Task: estimate the DFT (PBEsol) result for BaHf$_2$W$_2$S$_6$ (P4/mmm).
Answer: formation energy from the elements -1.10 eV per atom

Task: estimate the PBE+D2 result for Mo3VSe8 (Pmm2) (+3% shear strain between [001] and [010]).
Answer: density of electronic states g(E) within roughly 0.4 eV on either side of the Fermi level 0.284 states/eV per atom

Task: estimate the DFT (PBEsol) result for WReO6 (P4/mmm).
Answer: cell volume per atom 13.6 Å3/atom

Q: What does Stillinger-Weber (force field) give for ordered HgS$_{0.5}$Se$_{0.5}$ (Pmc2$_1$)?
A: The E − E(Cm ordering) is -1.901 meV atom⁻¹.

Task: estimate the DFT (LDA) result for ordered NiAl$_{0.75}$In$_{0.25}$ (Im$\bar{3}$m).
Answer: density of electronic states g(E) within roughly 0.2 eV on either side of the Fermi level 0.430 states/eV per atom

Measurements on GaSe (P63/mmc) at ambient pressure find a smallest direct gap of 1.97 eV (powder, diffuse reflectance).
Q: What does HSE06@PBE give for β-GaSe (at 0.5 GPa)?
A: The calculated min. direct gap is 1.604 eV.

Q: What does DFT (r2SCAN) give for NaCu$_2$CrF$_7$ (C2/c)?
A: The maximum site-projected spin moment is 2.890 μB.

Q: What does PET-OMAD-S+D3(BJ) (machine-learned potential) give for Ga$_2$AlAs$_3$ (Imm2) (-2% biaxial strain in the (001) plane)?
A: The cell volume per atom is 21.7 Å3/atom.

In the lab, unstrained InN (P63mc) shows a volume of 15.39 Å³/atom (diffraction).
Task: estimate the PBE+D3 result for wurtzite InN (+3% biaxial strain in the (0001) plane).
Answer: cell volume per atom 16.7 Å3/atom

Q: What does revPBE give for Pt$_3$PdGe$_2$Si$_2$ (Pm) (+1.5% biaxial strain in the (010) plane)?
A: The density of electronic states g(E) within roughly 0.2 eV on either side of the Fermi level is 0.273 states/eV per atom.

Task: estimate the HSE06@PBE result for scheelite-type ZrGeO$_4$ (+2.4% biaxial strain in the (110) plane).
Answer: calculated min. direct gap 5.969 eV

Q: What does DFT (PBEsol) give for Ge$_2$SiN$_4$ (R3m) (+4.5% biaxial strain in the (11-20) plane, other dimensions held)?
A: The effective mass of electrons is 0.51 mₑ.

Task: estimate the PBE+D3(BJ) result for W$_2$Mo$_2$S$_7$Se (Pm) (-2.4% biaxial strain in the (001) plane, other dimensions held).
Answer: hole eff. mass (directional harmonic avg.) 0.820 mₑ, strain-induced change in total energy 19.70 meV atom⁻¹ and average in-plane normal stress (+ tensile, − compressive) -7.601 GPa

Task: estimate the DFT (PBEsol) result for Na$_2$PtH$_6$ (Fm$\bar{3}$m).
Answer: calculated min. direct gap 4.183 eV

Measurements on CsICl2 (R-3m) find a formation enthalpy of -511 kJ/mol (powder, reaction calorimetry with aqueous silver nitrate).
Task: estimate the RPBE result for CsICl$_2$ (R$\bar{3}$m) (remark: doubtful: it relaxed to a cell whose proportions differ from the given one's by over 8%).
Answer: formation energy from the elements -1.12 eV per atom

Q: What does PET-MAD-S 1.6 (machine-learned potential) give for Cs$_2$AuAsI$_6$ (P4/mmm) (P4/mmm order with 67% unlike pairs)?
A: The E − E(Fm$\bar{3}$m ordering) is 3.281 meV atom⁻¹.

Task: estimate the PET-OMat-S (machine-learned potential) result for MnFe$_2$CoNi$_8$ (P4/mmm) (-4.5% uniaxial strain along [001], other dimensions held).
Answer: strain-induced change in total energy 16.78 meV atom⁻¹ and uniaxial stress (tension positive) -11.27 GPa

Q: What does PET-MAD-S 1.6 (machine-learned potential) give for Al3Te4 (Fd-3m)?
A: The cell volume per atom is 28.3 Å3/atom.

Task: estimate the DFT (r2SCAN) result for rutile GeO2 (P42/mnm) (+1% biaxial strain in the (001) plane, other dimensions held).
Answer: strain-induced change in total energy 2.835 meV atom⁻¹ and average in-plane normal stress (+ tensile, − compressive) 4.892 GPa

Task: estimate the HSE06@PBE result for Ge$_4$S$_2$SeTe (Pm) (-2% biaxial strain in the (001) plane).
Answer: calculated E$_{gap}$ 0.48 eV

Task: estimate the PET-OMat-S (machine-learned potential) result for SnSi$_5$Ge$_6$ (Pm).
Answer: Debye temperature derived from elastic moduli 384.5 K

Experimentally, CaIrO3 (Cmcm) at ambient pressure has a volume of 11.31 Å³/atom (205 K, diffraction).
Q: What does optB88-vdW give for post-perovskite CaIrO$_3$ (at 8 GPa) (remark: doubtful)?
A: The cell volume per atom is 11.1 Å3/atom.

Q: What does DFT (PBE) give for La$_2$Mn$_{10}$Ni (I4/mmm)?
A: The cell volume per atom is 16.0 Å3/atom.

As measured, Cu2CoSnSe4 (I-42m) at ambient pressure has a volume of 22.72 Å³/atom (diffraction).
Task: estimate the DFT (PBEsol) result for Cu2CoSnSe4 (Fmm2) (at 4.5 GPa).
Answer: cell volume per atom 20.6 Å3/atom

Task: estimate the RPBE result for cubic perovskite SrTiO$_3$ (-1% biaxial strain in the (111) plane).
Answer: strain-induced change in total energy 2.705 meV atom⁻¹ and average in-plane normal stress (+ tensile, − compressive) -3.589 GPa

Experimentally, unstrained TiO2 (rutile, P42/mnm) has an electronic permittivity of 7.37 (weighted mean over directions) and a refractive index of 2.616 (at 589 nm, lower of two principal indices).
Q: What does DFT (PBE) give for rutile TiO$_2$ (P4$_2$/mnm) (+1% uniaxial strain along [001])?
A: The wavenumber of the lowest-lying optical phonon at the Brillouin zone centre (negative if imaginary) is -117.2 cm⁻¹, the ⟨ε$_∞$⟩ is 8.007 and the n$_∞$ (orientational average) is 2.830.

Q: What does r2SCAN+D4 give for beta-InSe (P63/mmc) (-0.8% biaxial strain in the (0001) plane)?
A: The wavenumber of the lowest-lying optical phonon at the Brillouin zone centre (negative if imaginary) is 15.60 cm⁻¹.

In the lab, NiTi2 (Fd-3m) shows a volume of 14.94 Å³/atom (diffraction).
Q: What does vdW-DF-C09 give for NiTi$_2$ (Fm$\bar{3}$m)?
A: The cell volume per atom is 16.0 Å3/atom.

Measurements on PtSi (Pnma) find a = 5.577 Å (diffraction, on the paper's own axes). Measurements on unstrained PtSi (MnP type, Pnma) find a density of 12.4 g/cm³.
Q: What does DFT (PBEsol) give for orthorhombic PtSi (Pnma) (+2% biaxial strain in the (100) plane)?
A: The a-axis lattice constant is 5.476 angstrom, the length of lattice vector b is 3.682 angstrom, the lattice constant c is 6.041 angstrom, the mass density is 12.17 g/cc, the ⟨d$_{NN}$⟩ is 2.419 angstrom and the shortest Pt–neighbor distance in the first coordination shell is 2.419 angstrom.

Task: estimate the DFT (PBE) result for PbZnSeTe (R3m) (on the lattice of PbCdSeTe).
Answer: calculated E$_{gap}$ 0.00 eV

Q: What does PBE+U give for Ca$_3$RuMnO$_7$ (I4mm)?
A: The cell volume per atom is 12.1 Å3/atom.

Task: estimate the SCAN result for SnGe$_2$O$_6$ (C222).
Answer: effective mass of electrons 0.38 mₑ